Ta2GaC (R3m); GAM; bulk resistivity × MFP, basal plane 9.603 10⁻¹⁶ Ω m²; ρλ along the c-axis 43.68 10⁻¹⁶ Ω m²
Rb5AuO2Te (#123); PET-OMAD-S (machine-learned potential); incompressibility 22 GPa
Ra2ZnSO6 (Fm-3m); DFT (r2SCAN) (remark: doubtful: two programs disagree under PBEsol); lowest ω_opt(Γ) (< 0 if imaginary) -152.1 cm-1
CrFeF6 (R-3); hybrid DFT (HSE06) (remark: not the ground state); net magnetic moment μ 1.0 μ_B/atom
BaAgAuSe2 (#67); r²SCAN+SOC; directional harmonic mean hole mass ⟨1/mh*⟩⁻¹ 0.352 mₑ
6H-SiC; DFT (r2SCAN) (remark: without LO-TO splitting); ω_max(Γ) 954 cm-1 [observed: SiC (3C (zinc blende), F-43m): highest zone-centre phonon 797.5 cm⁻¹ (292 K, FTIR reflectance)]
Cd3ZnHgSe3Te2 (Cm); HISS; calculated electronic band gap 1.1 eV
CsTl2NbTe4 (#121); PET-OMat-S+D3(BJ) (machine-learned potential); volume per atom 38 Å3/atom
TaWNb (#38); DFT (r2SCAN); volume per atom 17 Å3/atom
FeN4 (#2); DFT-LDA; DOS near EF (about ±0.4 eV) 0.373 states/eV per atom; spin polarization ratio near the Fermi energy -9.03 %; maximum local spin moment 0.097 μ_B
LuH2Br (R-3m); rVV10; elastic stiffness constant C13 10.61 GPa; elastic stiffness constant C33 52.90 GPa; elastic stiffness constant C44 9.80 GPa; Poisson's ratio (Voigt–Reuss–Hill average) 0.264
Cu2TiP2 (#164); DFT (r2SCAN); DOS near EF (about ±0.2 eV) 0.184 states/eV per atom; shear modulus (VRH average) 70.89 GPa; Young's modulus (Voigt–Reuss–Hill average) 181.8 GPa; elastic stiffness constant C11 242.0 GPa; elastic stiffness constant C12 94.16 GPa; elastic stiffness constant C13 88.96 GPa
Sn2Si2CGe3 (Amm2), -4.5% uniaxial strain along [001], other dimensions held; SCAN (remark: doubtful: the k-mesh, or the interpolation on it, may be too coarse); DOS near EF (about ±0.2 eV) 0.124 states/eV per atom
BaCa2PSb (#99); DFT (r2SCAN); relative permittivity εr (electronic contribution, averaged over directions) 6.195; n_avg (long-wavelength limit, mean over directions) 2.489
SrMg2S3 (#164), at the lattice parameters of CaMg2S3; OFR2; calculated lowest direct bandgap 3.149 eV
wurtzite ZnO (P63mc), +1% uniaxial strain along [1-100], other dimensions held; PET-OMAD-S+D3(BJ) (machine-learned potential); lowest ω_opt(Γ) (< 0 if imaginary) 83.82 cm-1
SnCd4S2Te3 (R3m); DFT-LDA (remark: doubtful: the gap is so narrow that the bands may be inverted); directional harmonic mean hole mass ⟨1/mh*⟩⁻¹ 0.203 mₑ
PdSi (P4/nmm); PET-OMat-S (machine-learned potential); lowest ω_opt(Γ) (< 0 if imaginary) 124.1 cm-1
K2H2Se (#15); DFT (PBEsol) (remark: doubtful: two programs disagree under PBEsol); conduction-band effective mass 0.80 mₑ
Ti4WCu3 (#123); MACE-MPA-0 (machine-learned potential) (remark: without LO-TO splitting); ω_max(Γ) 231 cm-1
Cd3In2GaP3Se3 (#8), under 2 GPa pressure; MACE-MPA-0+D3(BJ) (machine-learned potential) (remark: without LO-TO splitting); ω_max(Γ) 351 cm-1
Ca3Cu2O5 (Immm); DFT (PBEsol); incompressibility 127 GPa
Na2SrGeI6 (#146); r²SCAN+D3(BJ); calculated electronic band gap 3.3 eV
Tl2ICl (#38), under biaxial strain of +1% in the (001) plane, other dimensions fixed; rVV10; calculated electronic band gap 1.4 eV